When monoclinic GeSnTe₂ (Pm) is calculated with HSE03, the computed energy gap is 0.23 eV.
We ran HSE06@PBE on monoclinic GeIn₂O₇Si (Cm) (applied [100]–[010] shear of +1.5%) and found that its computed energy gap is 4.24 eV.
When zinc-blende gallium nitride (F4̄3m) (uniaxial [111] strain of +2.25%) is calculated with GW (G0W0@LDA), the computed energy gap is 2.56 eV. In experiments on unstrained GaN (zincblende, F-43m), the band gap is 3.27 eV (direct).
When monoclinic Ag₃Cl₄Li (C2/m) is calculated with PBE+rVV10L, the computed energy gap is 1.42 eV.
When cubic Al₅Au₄Ga₃ (P4̄3m) is calculated with optB88-vdW, the computed energy gap is 0.00 eV.
When orthorhombic O₄SiTe (Cmmm) is calculated with LDA+U, the computed energy gap is 0.18 eV.
When an atomically thin sheet of SSeSn (both in-plane lattice constants changed by +6%) is calculated with r2SCAN+D3(BJ), the computed energy gap is 1.51 eV.
We ran HSE06 hybrid DFT on rhombohedral HgSeTeZn (R3m) and found that its computed energy gap is 0.51 eV.
When trigonal GaIn₅N₆ (P3m1) (uniaxial [0001] strain of +0.5%) is calculated with DFT-LDA, the computed energy gap is 0.00 eV.
We ran DFT (PBEsol) on Ga3As2Sb (P3m1) (+4.5% shear strain between [11-20] and [1-100]) and found that its computed energy gap is 0.00 eV.
We ran DFT (PBEsol) on monoclinic Co₅Fe (Cm) and found that its computed energy gap is 0.00 eV.
We ran HSE06 hybrid DFT on orthorhombic Mo₃Te₈W (Pmm2) and found that its computed energy gap is 1.18 eV.
When rhombohedral ZnGeAs₂ (zinc germanium arsenide) (R3m) (applied [11̄00]–[0001] shear of +3.6%) is calculated with r2SCAN meta-GGA, the computed energy gap is 0.00 eV. In the lab, unstrained ZnGeAs2 (I-42d) shows a band gap of 1.15 eV.
We ran B3LYP on monoclinic In₂SeTe (Cm) and found that its computed energy gap is 0.92 eV.
When B1 lead telluride (under biaxial strain of +1.6% in the (111) plane) is calculated with GW (G0W0@PBE), the computed energy gap is 0.67 eV. Experiment gives unstrained PbTe (Fm-3m) a band gap of 0.3 eV (298 K).
When orthorhombic AlGaInSb₃ (Imm2) (under biaxial strain of -2% in the (100) plane) is calculated with DFT (PBE) (remark: doubtful: the gap is so narrow that the bands may be crossed or inverted), the computed energy gap is 0.04 eV.
When rhombohedral GeN₄Sn₂ (R3m) is calculated with rev-vdW-DF2, the computed energy gap is 0.00 eV.
When hexagonal Li₃As (lithium arsenide) (P6₃/mmc) is calculated with HSE06@PBE, the computed energy gap is 1.24 eV.
When hexagonal AlGaIn₂O₆ (P6̄m2) (under biaxial strain of -1.5% in the (0001) plane) is calculated with GW (G0W0@PBE), the computed energy gap is 3.26 eV.
We ran HSE06 hybrid DFT on CdCl2-type nickel(II) chloride and found that its computed energy gap is 4.01 eV. In the lab, it shows a band gap of 4.7 eV.
We ran PBE0@PBE on hexagonal SnO₂ (tin dioxide) (P6₂22) and found that its computed energy gap is 4.42 eV. Measurements on SnO2 (P42/mnm) find a band gap of 3.6 eV (n-type).
When orthorhombic H₂Mg₂O₅Si (Imm2) (under biaxial strain of -1% in the (001) plane) is calculated with rev-vdW-DF2, the computed energy gap is 4.30 eV.
We ran PBE0 on monoclinic BrClV (Cm) (under 1 GPa) and found that its computed energy gap is 4.73 eV.
We ran RPBE+D3 on trigonal AsCdMg₂P (P3m1) (under biaxial strain of +1.2% in the (0001) plane) and found that its computed energy gap is 0.56 eV.
We ran PBE0 on rock-salt CsBr (Fm-3m) and found that its computed energy gap is 6.33 eV. In experiments on CsBr (Pm-3m), the band gap is 7.3 eV.
We ran DFT (PBEsol) on rhombohedral Al₂C₃Zr₅ (R3̄m) (uniaxial [0001] strain of -0.8%) and found that its computed energy gap is 0.00 eV.
We ran HSE06@PBE on an atomically thin sheet of MoSe₃TeW (uniaxial strain of +1.5% in the sheet plane, transverse to the shortest primitive vector) and found that its computed energy gap is 1.76 eV.
We ran PBE+D3 on monoclinic GeN₄Si₂ (Cc) (under biaxial strain of -1% in the (001) plane) and found that its computed energy gap is 3.43 eV.
When orthorhombic BaHfO₆SrZr (Pmmm) (cell parameters taken from BaCaHfZrO₆) is calculated with HSE06@PBE, the computed energy gap is 5.28 eV.
We ran DFT (PBEsol) on monoclinic HfN₆Zr₅ (C2/m) (under biaxial strain of +1% in the (100) plane) and found that its computed energy gap is 0.00 eV.
We ran PBEsol0 on trigonal C₂SiSn (P3m1) (-2.25% biaxial (0001) strain at constant perpendicular cell length) and found that its computed energy gap is 3.05 eV.
When cubic cadmium fluoride (under biaxial strain of +1% in the (111) plane) is calculated with DFT-LDA, the computed energy gap is 2.60 eV. In experiments on unstrained CdF2 (cubic fluorite, Fm-3m), the band gap is 8.0 eV.